| crystal | symmetry | system | functional | result | experiment |
|---|---|---|---|---|---|
| CoS2 | Pa-3 | - | PBE+D3 | calculated band gap 0.00 eV | band gap = 0 eV (a metal, no gap) |
| caustic potash (KOH) | P2₁/c | - | vdW-DF3-opt2 | volume 13.4 Å³/atom | volume = 14.04 Å³/atom (diffraction) |
| delafossite copper(I) chromite | - | - | rVV10 | elastic constant C33 444 GPa; elastic constant C44 32.4 GPa; elastic constant C66 61.5 GPa | C33 = 470 GPa (experimental value quoted from Aktas et al.) |
| δ-aluminium oxide hydroxide | Pmn2₁ | - | revPBE | volume 7.5 Å³/atom | volume = 7.05 Å³/atom (diffraction) |
| Nowotny–Juza lithium zinc nitride | - | with r2SCAN cell and atomic positions | evGW0 | calculated band gap 2.13 eV | band gap = 1.98 eV (photoacoustic spectroscopy) |
| Pb5S2I6 | C2/m | - | r2SCAN-L | lattice constant a 14.776 Å; lattice constant b 4.496 Å; lattice constant c 14.861 Å; cell angle β 98.51 degrees | a = 14.338, b = 4.437, c = 14.552 Å (single crystal, single-crystal X-ray diffraction, on the paper's own axes) |
| pyrophanite (manganese metatitanate) | - | - | r2SCAN meta-GGA | lattice constant a 5.123 Å; lattice constant c 14.231 Å | a = 5.14, c = 14.36 Å (E2_2 (ilmenite type)) |
| monoclinic dibarium titanate | - | - | DFT (PBE) | volume 18.2 Å³/atom | volume = 17.61 Å³/atom (diffraction) |